Simulation summary

Cs2AgVTe4 (Fddd)
functional: DD-r2SCANH with spin-orbit coupling
calculated band gap: 1.7 eV

rhombohedral Hf2NSe2 (No. 166)
functional: vdW-DF-cx
calculated band gap: 0.0 eV

monoclinic K2Zn3H8 (No. 7)
functional: HSE06
calculated band gap: 4.5 eV

orthorhombic MgSiSeS2 (No. 36)
functional: QSGW
calculated band gap: 4.5 eV

hexagonal Be3TaN3 (No. 187)
functional: r2SCANh
calculated band gap: 2.2 eV

triclinic Cs8As2Se9 (No. 2)
functional: HSE06+D3
calculated band gap: 2.2 eV

stannite-type CuZn2GaSe4
functional: HSE06
calculated band gap: 1.8 eV

Rh3Sn2Bi (P6/mmm)
functional: r2SCAN
calculated band gap: 0.0 eV

Cs2PtTe2S (P1)
functional: HSE06
calculated band gap: 1.8 eV

cubic Sr8Al12SbO24I (No. 215)
functional: HSE06
calculated band gap: 2.3 eV

tetragonal ZnAl2SnP4 (No. 82)
functional: r2SCAN+rVV10
calculated band gap: 1.6 eV

monoclinic germanium dioxide
functional: HSE06
calculated band gap: 4.2 eV
expt.: GeO2 (rutile, P42/mnm): band gap 4.68 eV (10 K, optical absorption)

triclinic Al2Si2O7 (No. 2)
functional: HSE06
calculated band gap: 7.0 eV

CrN2 (P63/mmc)
functional: r2SCAN
calculated band gap: 0.7 eV

tetragonal Ba3Cu2In2O5Se2 (No. 139)
functional: r2SCAN
calculated band gap: 0.3 eV
expt.: band gap 1.32 eV (powder, diffuse reflectance)

orthorhombic Zr12Sn2TcSiO32 (No. 42)
functional: HSE06
calculated band gap: 3.3 eV